* CuSr, (11-20) surface slab, about 8 Å thick, with Li for the outermost Cu: HSEsol theoretical bandgap energy 0.00 eV
* lithium aluminum diselenide (space group No. 33), (010) surface plane, 16.5 Å film: r2SCAN theoretical bandgap energy 3.53 eV [observed: bulk LiAlSe2 (Pna21): band gap = 3.6 eV (powder, optical band gap)]
* α-lanthanum disulphide (space group No. 14): r2SCANh theoretical bandgap energy 1.42 eV
* ZrTiNbN3 (space group I4mm), (110) surface, 4.4 Å film: r2SCAN theoretical bandgap energy 0.00 eV
* In4CuPd2 (space group No. 166), (10-11) surface plane, 10.9 Å film: HSEsol theoretical bandgap energy 0.00 eV
* Pb2GaLiO6 (space group No. 162), (10-10) surface plane, 4.7 Å film: r2SCAN theoretical bandgap energy 0.49 eV
* Ni2As (space group No. 225): r2SCAN theoretical bandgap energy 0.00 eV
* RuPu (space group No. 221), (110) surface plane, 14.1 Å film: r2SCAN (remark: doubtful) theoretical bandgap energy 0.00 eV
* Mg4ZnSe5 (space group R3m), (11-20) surface, 4.1 Å film: LDA theoretical bandgap energy 2.81 eV
* InAg2Sr2 (space group No. 127), (100) surface plane, 8.1 Å film: HISS theoretical bandgap energy 0.00 eV
* AlZn2Cu, (100) surface slab, about 9 Å thick (on the ordered crystal's own axes), with Au for the outermost Al: HSE06 theoretical bandgap energy 0.00 eV
* Al4AgCuCo2 (space group No. 21): r2SCAN+rVV10 theoretical bandgap energy 0.00 eV
* Co4Fe (space group No. 87), (101) surface plane, 7.6 Å film: HSE06 theoretical bandgap energy 0.00 eV
* AuCs5Br4 (space group No. 139): r2SCAN+SOC theoretical bandgap energy 3.06 eV
* Al4CoRu3 (space group No. 139), (100) surface plane, 6.2 Å film: HSE06 theoretical bandgap energy 0.00 eV
* InSb3S2Te4 (space group No. 1), atomically thin sheet, 1 layer: HSE06+D3(BJ) theoretical bandgap energy 1.05 eV
* TiVGe (space group Pnma), (001) surface, 8.0 Å film: r2SCAN theoretical bandgap energy 0.00 eV
* thortveitite-type Sc2Ge2O7 (space group C2/m), (110) surface, 15.4 Å film: HSEsol theoretical bandgap energy 5.86 eV
* manganese disulphide (space group No. 166), atomically thin sheet, 2 layers: HSE06 (remark: doubtful) theoretical bandgap energy 0.49 eV [observed: bulk MnS2 (Pa-3): band gap = 2.0 eV (approximate value quoted from Zhou et al.)]
* Zr2Sc2N3 (space group No. 12), (001) surface plane, 5.4 Å film: SOGGA theoretical bandgap energy 0.00 eV
* InPd2 (space group No. 12), (110) surface plane, 14.7 Å film: r2SCAN theoretical bandgap energy 0.00 eV
* AgPdZr (space group No. 107), (110) surface plane, 12.3 Å film: HSE06 theoretical bandgap energy 0.00 eV
* inverse perovskite Ba3GeO (space group No. 62), (100) surface plane, 11.3 Å film: HSE06 theoretical bandgap energy 0.21 eV [observed: Ba3GeO (Pnma): optical gap = 0.58 eV (at an unstated temperature, by diffuse reflectance, on a polycrystal)]
* Cr2MnAg2S6 (space group No. 12): r2SCAN theoretical bandgap energy 0.53 eV
* HfTeSe4 (space group C2/m), sheet, 3 layers: HSE06+D3 theoretical bandgap energy 1.24 eV
* Co4PtNi (space group Pmm2), (110) surface, 6.2 Å film: HSE06 theoretical bandgap energy 0.00 eV
* Ga5InTeSe2S3 (space group No. 8): HSE06+D3(BJ) theoretical bandgap energy 1.85 eV
* MoHfV2O8 (space group No. 35), (100) surface plane, 9.8 Å film: HSE06 (remark: doubtful) theoretical bandgap energy 0.51 eV
* BiCu2Sc2 (space group No. 127), (101) surface plane, 10.0 Å film: HISS theoretical bandgap energy 0.00 eV
* MoTa8 (space group No. 139), (101) surface plane, 12.3 Å film: r2SCAN+rVV10+SOC theoretical bandgap energy 0.00 eV
* Ti4In3 (space group P63/m), (10-10) surface, 13.8 Å film: HSE06 theoretical bandgap energy 0.00 eV
* cadmium diarsenide (space group No. 33): HISS theoretical bandgap energy 1.88 eV [observed: CdAs2 (I4122): band gap = 0.99 eV (300 K, optical absorption)]